Within DFT (PBEsol), the (110) facet of orthorhombic Hg2K [#74] (film thickness 8.6 Å) is found to have a work function φ of 2.87 eV.

A nanosheet of orthorhombic MoNbS4 [#51] (layer number N = 1) was studied in PBE+D3(BJ), where its work function φ equals 5.96 eV.

Within PBE+D3(BJ), a sheet of tetragonal FeTe [P4/nmm] (2 layers) is found to have a work function φ of 4.33 eV. Experiment gives FeTe (P4/nmm) a work function of 4.43 eV (film, 10 layers, (001) face, UPS).

The (001) surface of FeCo2 [I4/mmm] (21.3 Å film) was studied in DFT (PBE), where its work function φ equals 4.56 eV.

The (100) facet of orthorhombic TiSi (titanium monosilicide) [#65] (film thickness 9.0 Å) was studied in DFT (PBE), where its work function φ equals 3.93 eV.

The (110) facet of tetragonal Co2FeMn [#99] (film thickness 3.4 Å) was studied in DFT (PBEsol), where its work function φ equals 4.68 eV.

Within DFT (PBEsol), the (10-10) surface of HfTi2N3 [P-3m1] (7.9 Å film) is found to have a work function φ of 4.09 eV.

The (100) facet of tetragonal InBi (indium monobismuthide) [#129] (film thickness 14.9 Å) was studied in DFT (PBE), where its work function φ equals 4.03 eV.

Within DFT (PBE), the (11-20) facet of hexagonal ordered Ta0.5Nb0.5C [#187] (film thickness 5.5 Å) is found to have a work function φ of 3.95 eV.

Within DFT (PBEsol), the (100) facet of monoclinic Sc5YN6 [#12] (film thickness 14.6 Å) is found to have a work function φ of 3.32 eV.

The (11-20) facet of trigonal ordered Ga0.25Al0.75As [#164] (film thickness 3.7 Å) was studied in DFT (PBE), where its work function φ equals 5.36 eV.

The (10-10) surface of Na2Pt [P63/mmc] (4.2 Å film) was studied in DFT (PBEsol), where its work function φ equals 2.04 eV.

Within DFT (PBEsol), the (010) surface of HfIn [Pnma] (8.2 Å film) is found to have a work function φ of 4.29 eV.

Within DFT-LDA, the (10-11) surface of 1T-NiTe2 [P-3m1] (11.1 Å film) is found to have a work function φ of 5.11 eV. In the lab, NiTe2 (P-3m1) shows a work function of 4.5 eV (single crystal, (0001) face, 300 K, low-energy cutoff in two-photon photoemission).

Within DFT (PBE), the (100) facet of monoclinic CuAuZr2Hf2 [#12] (film thickness 11.2 Å) is found to have a work function φ of 3.98 eV.

Within DFT (PBEsol), a (0001)-cut slab of Hf3Sc (t ≈ 10 Å, outermost Hf atoms replaced with Zr) is found to have a work function φ of 4.17 eV.

Within DFT-LDA, the (11-20) facet of hcp iridium [#194] (film thickness 6.9 Å) is found to have a work function φ of 5.31 eV. In the lab, Ir (fcc, Fm-3m) shows a work function of 5.27 eV.

Within r2SCAN meta-GGA, a (001)-cut slab of PtZn (film thickness ~7 Å) is found to have a work function φ of 4.92 eV.

Within DFT (PBE), the (100) facet of orthorhombic NiPdSi2 [#31] (film thickness 3.4 Å) is found to have a work function φ of 4.71 eV.

Within DFT (PBE), the (100) facet of orthorhombic ordered Ta0.5Nb0.5N [#44] (film thickness 4.4 Å) is found to have a work function φ of 4.01 eV.

The (010) facet of cementite-type Pd3P (film thickness 7.4 Å) was studied in DFT (PBE), where its work function φ equals 4.59 eV.

The (001) facet of rock-salt scandium(III) nitride [#225] (film thickness 11.3 Å) was studied in DFT (PBEsol), where its work function φ equals 3.32 eV.

Within DFT (PBE), the (010) surface of TiPdSi2 [P21/m] (7.0 Å film) is found to have a work function φ of 4.32 eV.

Within r2SCAN meta-GGA, the (101) facet of tetragonal Ga4Ti2Y [#139] (film thickness 4.2 Å) is found to have a work function φ of 4.46 eV.

The (010) facet of orthorhombic ordered Hf0.5Ti0.5Si [#26] (film thickness 5.1 Å) was studied in vdW-DF-cx, where its work function φ equals 3.94 eV.

Within r2SCAN meta-GGA, the (100) facet of orthorhombic ordered Mg0.5Zn0.5O [#65] (film thickness 15.5 Å) is found to have a work function φ of 6.03 eV.

Within DFT (PBE), the (010) facet of orthorhombic WTa [#65] (film thickness 4.6 Å) is found to have a work function φ of 4.67 eV.

Within DFT-LDA, the (110) surface of MoGeSi [I4mm] (11.4 Å film) is found to have a work function φ of 4.47 eV.

The (110) surface of alpha-WB [I41/amd] (4.4 Å film) was studied in DFT (PBEsol), where its work function φ equals 4.77 eV.

Within DFT-LDA, a sheet of CuPbO2 [P4mm] (2 layers) (remark: doubtful) is found to have a work function φ of 6.05 eV.

The (11-20) facet of rhombohedral Sn2AuIrZr2 [#160] (film thickness 9.0 Å) was studied in DFT (PBEsol), where its work function φ equals 4.20 eV.

A nanosheet of rhombohedral CuGaO2 (copper(I) gallium oxide) [#160] (layer number N = 1) was studied in rev-vdW-DF2 (remark: doubtful), where its work function φ equals 4.89 eV.